ZrMo2O8 in P-3m1, -1% uniaxial strain along [11-20]
functional: HSE06
computed band gap: 4.5 eV

orthorhombic Mn3FeCo2Ni6 in Pmm2, No. 25, +2% biaxial strain in the (001) plane, other dimensions held
functional: HISS
computed band gap: 0.0 eV

Co3CuAl4 in P4/mmm, -1.2% uniaxial strain along [100]
functional: AM05
computed band gap: 0.0 eV

tetragonal SrSc2TiO6 in P4/mmm, No. 123
functional: HSE06
computed band gap: 0.9 eV

orthorhombic La2LuSn2 in Immm, No. 71
functional: HSE06
computed band gap: 0.0 eV

ilmenite-type CaSnO3
functional: LMBJ
computed band gap: 5.3 eV
measured: band gap 4.4 eV (powder, optical absorption)

trigonal SrPbZn2O2S2 in P3m1, No. 156
functional: HSE06
computed band gap: 3.3 eV

trigonal Ba3SrRh2O9 in P-3m1, No. 164, at 1.5 GPa
functional: r²SCAN
computed band gap: 0.0 eV

triclinic K2SrZn2Se3S in P1, No. 1, P1 order with 44% unlike pairs
functional: HSE06
computed band gap: 2.7 eV

rhombohedral ZnAl2SnO6 in R3, No. 146, R3 order with 77% unlike pairs
functional: revTPSS
computed band gap: 3.0 eV

orthorhombic Fe5Ir in Cmmm, No. 65
functional: LDA
computed band gap: 0.0 eV

orthorhombic B6NAs5 in Pmm2, No. 25
functional: LDA
computed band gap: 0.4 eV